When Cl at the F position (Cl_F) (6-fold site) in Cs₂RbTiF₆ [I4/m, No. 87] (site fraction 1/18) is calculated with optPBE-vdW, the average DOS within approximately ±0.4 eV of the Fermi level is 0.360 states/eV per atom, the DOS spin polarization near EF is 97.89 %, the total magnetization of the cell is 2.996 Bohr magnetons and the maximum atom-resolved spin moment is 0.913 Bohr magnetons.
We ran r2SCAN+rVV10 on Cu at the Pd position (Cu_Pd) (4-fold site) in Pd₃Te₄ [I4₁/amd, No. 141] (site fraction 1/12) and found that its average DOS within approximately ±0.4 eV of the Fermi level is 0.530 states/eV per atom.
When a neutral As-on-N antisite (next to 1 Al and 3 Ga) in Ga3AlN2As2 [Pm] (32-atom cell) is calculated with HSE06, the average DOS within approximately ±0.4 eV of the Fermi level is 0.055 states/eV per atom.
We ran WC on Fe at the Ni position (Fe_Ni) (site 2 of 4) in Pd₃Ni₇ [P6̄m2, No. 187] (14.3% Fe substitution) and found that its average DOS within approximately ±0.4 eV of the Fermi level is 1.445 states/eV per atom, its DOS spin polarization near EF is -57.10 %, its total magnetization of the cell is 7.422 Bohr magnetons and its maximum atom-resolved spin moment is 2.618 Bohr magnetons.
We ran GGA-PBEsol on La at the Sr position (La_Sr) in SrAg₃Al₂ [P6/mmm, No. 191] (25% La substitution) and found that its average DOS within approximately ±0.4 eV of the Fermi level is 0.495 states/eV per atom.
When a neutral Ni-on-Ga antisite defect (Ni_Ga) in Sc₄NiCu₂Ga [R3̄m, No. 166] (32 atoms per supercell) is calculated with r²SCAN, the average DOS within approximately ±0.4 eV of the Fermi level is 0.644 states/eV per atom.
When Co substituting for Cu in Pd7Cu [Fm-3m] (1 in 4) is calculated with MS-B86bl (remark: doubtful), the average DOS within approximately ±0.4 eV of the Fermi level is 1.176 states/eV per atom and the total magnetization of the cell is 11.96 Bohr magnetons.
When LaPd₃In₂ [P6₃/mmc, No. 194] is calculated with HSE06, the average DOS within approximately ±0.4 eV of the Fermi level is 0.451 states/eV per atom.
We ran MS-B86bl on the neutral Fe vacancy (V_Fe) (site 1 of 4) in MnFe₁₅ [Pm3̄m, No. 221] (32 atoms per supercell) and found that its average DOS within approximately ±0.4 eV of the Fermi level is 1.021 states/eV per atom, its DOS spin polarization near EF is 2.30 %, its total magnetization of the cell is 75.24 Bohr magnetons and its maximum atom-resolved spin moment is 3.115 Bohr magnetons.
When YB₄ [P4/mbm, No. 127] is calculated with HSE12s, the average DOS within approximately ±0.4 eV of the Fermi level is 0.097 states/eV per atom.
As measured, WV2O6 (P42/mnm) has an ordered moment of 0.9 μB (for V, neutron powder diffraction). When WV2O6 [P42/mnm] is calculated with GGA-PBEsol, the average DOS within approximately ±0.4 eV of the Fermi level is 0.565 states/eV per atom, the DOS spin polarization near EF is 45.67 % and the maximum atom-resolved spin moment is 1.280 Bohr magnetons.
We ran LDA+U on Cl at the O position (Cl_O) in CmO₂ [Fm3̄m, No. 225] (site fraction 1/16) (remark: doubtful) and found that its average DOS within approximately ±0.4 eV of the Fermi level is 0.544 states/eV per atom and its DOS spin polarization near EF is 99.64 %.
We ran GGA-PBEsol on a neutral P-on-Au antisite defect (P_Au) (4-fold site) in Au₄GeP₁₀ [R3m, No. 160] (30 atoms per supercell) and found that its average DOS within approximately ±0.4 eV of the Fermi level is 0.264 states/eV per atom.
When NiAgAl3 [I4mm] is calculated with GGA-PBEsol, the average DOS within approximately ±0.4 eV of the Fermi level is 0.425 states/eV per atom.
When the neutral Zn vacancy (V_Zn) (site 2 of 3) in ZrPt₆Zn₅ [C2/m, No. 12] (36 atoms per supercell) is calculated with GGA-PBEsol, the average DOS within approximately ±0.4 eV of the Fermi level is 0.266 states/eV per atom.
We ran OFR2 on BaMnRhP2 [I-4m2] and found that its average DOS within approximately ±0.4 eV of the Fermi level is 0.592 states/eV per atom.
When Pb at the Ge position (Pb_Ge) in Ca₃GeN [Pm3̄m, No. 221] (site fraction 1/8) is calculated with GGA-PBEsol, the average DOS within approximately ±0.4 eV of the Fermi level is 0.659 states/eV per atom.
When a neutral Sc vacancy in YScInAl [P4mm] (32-atom cell) is calculated with r²SCAN, the average DOS within approximately ±0.4 eV of the Fermi level is 0.556 states/eV per atom.
When Nb6InGa [Pm-3] is calculated with r²SCAN, the average DOS within approximately ±0.4 eV of the Fermi level is 1.216 states/eV per atom and the energy of mixing ΔE_mix (reference states: Nb₃In and Nb₃Ga, both in space group Pm3̄n) is 10.59 meV/atom.
When AuAl [Pnma, No. 62] is calculated with MS0 (remark: doubtful: the cell's symmetry or starting geometry may have kept it from a lower structure), the average DOS within approximately ±0.4 eV of the Fermi level is 0.229 states/eV per atom.
When a neutral H interstitial defect (Hᵢ) in Sr₂In₂Al [C2/m, No. 12] (30 atoms per supercell) is calculated with GGA-PBEsol, the average DOS within approximately ±0.4 eV of the Fermi level is 0.506 states/eV per atom.
We ran r²SCAN on Zr substituting for Nb in TaNbN [P-3m1] (1 in 8) and found that its average DOS within approximately ±0.4 eV of the Fermi level is 0.425 states/eV per atom.
When a neutral Te-on-Pd antisite defect (Te_Pd) in Pd₂Te₃ [R3̄m, No. 166] (35 atoms per supercell) is calculated with vdW-DF2, the average DOS within approximately ±0.4 eV of the Fermi level is 0.538 states/eV per atom.
When a neutral Ta interstitial (Taᵢ) in TaW₃S₄Se₄ [Imm2, No. 44] (24 atoms per supercell) is calculated with r²SCAN, the average DOS within approximately ±0.4 eV of the Fermi level is 0.267 states/eV per atom.